{"formula": "hcp Dy", "sg": "P63/mmc", "expt.": "ordered moment = 9.5 μB (hexagonal, for Dy, neutron diffraction)", "xc": "revTPSS", "remark": "4f moments left out", "m_spin(Dy) [μ_B]": 0.00}
{"formula": "galenobismutite (PbBi2S4)", "expt.": "a = 11.79, b = 4.1, c = 14.59 Å (diffraction, on the paper's own axes)", "xc": "revTPSS", "a-axis lattice constant [Å]": 11.708, "lattice parameter b [Å]": 4.091, "unit cell dimension c [Å]": 14.554}
{"formula": "filled skutterudite CeFe4P12", "sg": "Im-3", "expt.": "a = 7.792 Å (filled skutterudite, X-ray diffraction)", "xc": "r²SCANh", "a-axis lattice constant [Å]": 7.739}
{"formula": "LiH", "sg": "Fm-3m", "expt.": "a = 4.063 Å (rock-salt, single crystal, 298 K, tritide, 7LiT isotopic composition, x-ray diffraction)", "xc": "revPBE", "a-axis lattice constant [Å]": 4.062}